With r2SCAN meta-GGA, we obtain for Ni2Mg4La (space group P42/mnm) a bulk modulus B_0 of 56 GPa.

Measurements on MgFe2O4 (spinel, Fd-3m) find a bulk modulus of 170.5 GPa (300 K, powder XRD equation of state). Calculations on inverse spinel magnesium ferrite (space group Imma) with r2SCAN+U yield a bulk modulus B_0 of 184 GPa.

With r2SCAN+rVV10, we obtain for eta-Sn4Au (space group Ccce) a bulk modulus B_0 of 65 GPa.

With r2SCAN meta-GGA, we obtain for Pd3CdPbS2 (space group R-3m) a bulk modulus B_0 of 66 GPa.